DFT results

| compound | space group | system | theory | result | experiment |
|---|---|---|---|---|---|
| A15 Ta3Sb | - | - | HSE06 | calculated VBM–CBM gap 0.00 eV | band gap = 0 eV (a metal, no gap) |
| tetragonal NbNi | P4/mmm | - | r2SCAN | DOS near E_F (about ±0.4 eV) 0.873 states/eV per atom | - |
| KNaCu2Te2 | P-3m1 | - | optB88-vdW | bulk modulus 36 GPa | - |
| tetragonal W8CoNi | P4/n | 2 + 2 superlattice | EAM (force field) | bulk modulus 229 GPa | - |